r2SCAN, Reuss's bound at 300 K run on rutile ZnF2 (P42/mnm) finished: bulk modulus = 110 GPa; vs measured: bulk modulus = 105.2 GPa (adiabatic)
r2SCAN+rVV10 run on CeRhAs (Pnma) finished: bulk modulus = 108 GPa; vs measured: bulk modulus = 70 GPa (250 K, synchrotron powder XRD in a diamond anvil cell to 2.5 GPa)